Simulation summary

Compound; Symmetry; Case; Theory; Remark; Highest-frequency Γ mode without LO–TO splitting [cm-1]; measured
2H-MoTe2; P63/mmc; +1% uniaxial strain along [11-20]; rev-vdW-DF2; without LO-TO splitting; 284; unstrained MoTe2 (P63/mmc): highest zone-centre phonon 290 cm⁻¹ (micro-Raman)